Computed values

[DFT-r2SCAN] Sr2RuH6 in Fm-3m: theoretical density = 4.29 g/cm3, energy relative to competing phases = -260 meV/atom, energy of cohesion = 3.36 eV/atom [experimental value: density 4.25 g/cm³ (fluorite-type metal lattice)]
[DFT-r2SCAN] Bi2SeS2 in P-3m1: average volume per atom = 28.6 A^3/atom
[DFT-r2SCAN] BaMg2CoH8 in Pmmm: heat of formation = -0.37 eV/atom
[DD-r²SCANH with spin-orbit coupling] tetragonal BiOBr in P4/nmm: computed band-gap energy = 3.13 eV [experimental value: band gap 2.83 eV (powder, diffuse reflectance)]